[GFN1-xTB (tight binding)] zinc blende aluminum arsenide: volume = 22 Å3/atom; vs experiment: volume = 22.67 Å³/atom (diffraction)
[r2SCAN meta-GGA] AlB2-type vanadium diboride, under an applied pressure of 15 GPa: volume = 7 Å3/atom; vs experiment: VB2 (P6/mmm) at ambient pressure: volume = 7.82 Å³/atom (diffraction)
[r2SCAN meta-GGA] rhombohedral InGaNAs (space group R3m, no. 160): volume = 19 Å3/atom
[DFT (PBEsol)] wurtzite zinc oxide, (0001)-plane biaxial strain: +1%: volume = 12 Å3/atom; vs experiment: unstrained ZnO (P63mc): volume = 11.90 Å³/atom (293 K, diffraction)
[PET-MAD-S 1.6 (machine-learned potential)] zinc blende ZnSe, under an applied pressure of 1 GPa: volume = 22 Å3/atom; vs experiment: ZnSe (F-43m) at ambient pressure: volume = 22.55 Å³/atom (diffraction)
[DFT (PBEsol)] tetragonal YScIn2N4 (space group I-4m2, no. 119): volume = 13 Å3/atom
[DFT (PBEsol)] hcp magnesium (space group P6_3/mmc, no. 194): volume = 22 Å3/atom; vs experiment: volume = 23.79 Å³/atom (diffraction)
[DFT (PBE)] TaVMoP3 (space group P3m1): volume = 15 Å3/atom
[DFT (PBEsol)] monoclinic ordered Zn0.5Cd0.5Se (space group Cm, no. 8): volume = 25 Å3/atom
[PET-OMAD-S (machine-learned potential)] delafossite copper gallium oxide: volume = 11 Å3/atom; vs experiment: volume = 11.32 Å³/atom (diffraction)
[DFT (PBE)] α-MoB2 (space group P6/mmm): volume = 9 Å3/atom; vs experiment: volume = 8.36 Å³/atom (diffraction)
[DFT (PBEsol)] hexagonal TaSbS2 (space group P-6m2, no. 187): volume = 20 Å3/atom
[DFT (PBE)] NaTl-type LiZn: volume = 14 Å3/atom; vs experiment: volume = 15.14 Å³/atom (diffraction)
[DFT (PBEsol)] Ta2VN3 (space group P-6m2): volume = 10 Å3/atom
[PET-OMat-S (machine-learned potential)] zinc blende silicon carbide, under an applied pressure of 6 GPa: volume = 10 Å3/atom; vs experiment: SiC (F-43m) at ambient pressure: volume = 10.35 Å³/atom (diffraction)
[PET-MAD-S 1.6 (machine-learned potential)] hexagonal LaPt5 (space group P6/mmm, no. 191): volume = 19 Å3/atom; vs experiment: volume = 18.42 Å³/atom (diffraction)
[DFT (PBEsol)] hexagonal titanium (Ti) (space group P6/mmm, no. 191), +1% axial strain in the [1-100] direction: volume = 17 Å3/atom; vs experiment: unstrained Ti (P63/mmc): volume = 17.64 Å³/atom (diffraction)
[DFT (PBEsol)] tetragonal WMoC (space group I-4m2, no. 119): volume = 12 Å3/atom
[rigid-ion Morse (force field)] cubic ordered Mg0.75Zn0.25O (space group Pm-3m, no. 221): volume = 9 Å3/atom
[DFT (PBE)] NbP (space group I41md): volume = 16 Å3/atom
[DFT (PBEsol)] bcc niobium, -3% axial strain in the [110] direction: volume = 17 Å3/atom; vs experiment: unstrained Nb (Im-3m): volume = 18.07 Å³/atom (diffraction)
[DFT-LDA] 2H-LiNbS2 (space group P63/mmc): volume = 15 Å3/atom; vs experiment: volume = 15.49 Å³/atom (diffraction)
[r2SCAN meta-GGA] epsilon-tantalum nitride (space group P-62m, no. 189): volume = 11 Å3/atom; vs experiment: volume = 11.34 Å³/atom (diffraction)
[DFT (PBE)] Pd (space group Fm-3m): volume = 15 Å3/atom; vs experiment: volume = 14.75 Å³/atom (diffraction)
[PET-OMAD-S (machine-learned potential)] diamond-cubic germanium (space group Fd-3m, no. 227), under an applied pressure of 3 GPa: volume = 22 Å3/atom; vs experiment: Ge (Fd-3m) at ambient pressure: volume = 22.63 Å³/atom (diffraction)
[PET-OMAD-S (machine-learned potential)] B1 lead selenide, under an applied pressure of 6 GPa: volume = 26 Å3/atom; vs experiment: PbSe (Fm-3m) at ambient pressure: volume = 28.71 Å³/atom (diffraction)
[PBE+D3(BJ)] AlBAs2 (space group P-4m2), +0.5% uniaxial strain along [100]: volume = 18 Å3/atom
[AM05] CuRh (space group P4/mmm): volume = 13 Å3/atom
[PET-OMAD-S (machine-learned potential)] wurtzite InP (space group P63mc): volume = 25 Å3/atom; vs experiment: InP (F-43m): volume = 25.41 Å³/atom (diffraction)
[DFT (PBEsol)] rhombohedral RbLaS2 (space group R-3m, no. 166): volume = 30 Å3/atom; vs experiment: volume = 30.54 Å³/atom (293 K, diffraction)
[PET-MAD-S 1.6 (machine-learned potential)] tetragonal NaAlGe (space group P4/nmm, no. 129): volume = 21 Å3/atom; vs experiment: volume = 21.46 Å³/atom (diffraction)
[PET-OMat-S (machine-learned potential)] cubic magnesium silicide (Mg2Si) (space group Fm-3m, no. 225), -2.4% axial strain in the [111] direction: volume = 21 Å3/atom; vs experiment: unstrained Mg2Si (Fm-3m): volume = 21.22 Å³/atom (diffraction)